Simulation summary

GGA-PBEsol gives a neutral Si vacancy (site 1 of 2) in SiO2 [P-1] (36-atom cell) a net magnetic moment of the simulation cell (spin only) of 4 μ_B.
MACE-MPA-0 (machine-learned potential) gives ordered InP₀.₅Sb₀.₅ [R3m, no. 160] a Hill shear modulus of 18.27 GPa, an E_VRH of 48.64 GPa, a C11 of 80.55 GPa, a C12 of 36.45 GPa, a C13 of 30.99 GPa and a C33 of 74.43 GPa.
GGA-PBE gives the (001) surface of Al₄SiO₈ [C2/m, no. 12] (14.8 Å film) an EA of 3.97 eV.
r²SCAN gives SnSi₂Ge₃ [Cm, no. 8] a theoretical widest gap in the density of states around EF of 0.518 eV and a theoretical gap between the highest occupied and lowest unoccupied levels of 0.518 eV.
Stillinger-Weber (force field) gives Zn₄SSeTe₂ [P3m1, no. 156] a lowest zone-center optical phonon frequency (negative if imaginary) of 49.29 cm⁻¹.
GGA-PBEsol gives the (110) surface of rock salt gadolinium monosulfide (9.8 Å film) (remark: not the ground state; doubtful) a density of states within about 0.2 eV of the Fermi energy of 1.175 states/eV per atom and a spin polarisation of the electronic states near the Fermi level of -39.08 %.
In the lab, LiNbO3 (R3c) shows a band gap of 4.09 eV (UV absorption edge). r2SCAN+rVV10 predicts that ilmenite lithium niobate has a theoretical electronic band gap of 4.40 eV.
rev-vdW-DF2 predicts that a two-dimensional structure of titanium oxybromide (TiOBr) [Pmmn, no. 59] (2 layers) has a work function of 5.07 eV.
GGA-PBE predicts that Ga₃Al₂As₄Sb [Imm2, no. 44] (remark: without LO-TO splitting) has a highest phonon wavenumber at q = 0 (without LO–TO splitting) of 360 cm⁻¹.
r²SCAN gives FeMoSi₂ [P2₁, no. 4] a magnetic moment of 0.45 Bohr magnetons per atom.
GGA-PBEsol predicts that F on the O site (2-fold site) in gold(III) oxide (Au₂O₃) [Fdd2, no. 43] (1 in 18) (remark: doubtful) has a ΔE_sub of -0.49 eV.
PBE0 predicts that zircon-type ScAsO4 [I41/amd] has a theoretical electronic band gap of 6.60 eV.
MACE-MPA-0 (machine-learned potential) predicts that MoCoSi [F-43m, no. 216] has a mean atomic volume of 14.3 Å3/atom.
MACE-MPA-0 (machine-learned potential) predicts that PtCu₅ [C2/m, no. 12] has a lowest zone-center optical phonon frequency (negative if imaginary) of 87.16 cm⁻¹.
WC predicts that Ga on the Sn site in SnMgO₂ [P2₁/m, no. 11] (1 in 8) (remark: doubtful: it includes the strain energy of another functional's geometry) has a ΔE_sub of 0.67 eV.
r²SCAN predicts that Re on the Mo site in ordered W₀.₅Mo₀.₅S₂ [P-3m1, no. 164] (1 in 8) (remark: doubtful: the moment doesn't fit the electron count, so bands are partly filled on this k-mesh) has a net magnetic moment of the simulation cell (spin only) of 0.500 μ_B and a largest on-site spin moment of 0.153 μ_B.
In the lab, the (110) surface of ZnSe (F-43m) shows an ionisation energy of 6.82 eV ((110) face). GGA-PBE gives the (110) surface of zinc selenide (ZnSe) (10.1 Å film) an E_vac − E_VBM of 5.69 eV.
PET-OMAD-S (machine-learned potential) gives a neutral Al monovacancy in Nb₂AlC MAX phase (32-atom cell, from the pure elements) an E_f of 2.72 eV.
As measured, Co (Fm-3m) has a mean surface energy of 2.282 J/m² (high temperature, near melting point). GGA-PBEsol gives the (001) surface of beta-cobalt (5.2 Å film) a γ_surf of 3.02 J m-2.
GGA-PBE predicts that the (010) surface of ordered Hf₀.₅Zr₀.₅O₂ [P2₁/m, no. 11] (7.2 Å film) has an EA of 2.36 eV.
r²SCAN gives MoRu₃Cu₂ [P-6m2, no. 187] a unit-cell edge length a of 2.706 Å and a c of 12.79 Å.
SevenNet-l3i5 (machine-learned potential) gives a neutral Ge vacancy (next to 3 S and 3 Se) in SnGe3SSe3 [R3m] (32-atom cell, from the pure elements) an E_f of 0.22 eV.
As measured, bulk GeS2 (amorphous) has an optical gap of 3.2 eV (298 K, approximate). HSE06@PBE predicts that the (110) surface of germanium disulfide-II (5.9 Å film) has a theoretical electronic band gap of 3.08 eV.
GGA-PBE gives the (110) surface of ScVSi₄ [F222, no. 22] (4.2 Å film) a density of states within about 0.2 eV of the Fermi energy of 0.593 states/eV per atom.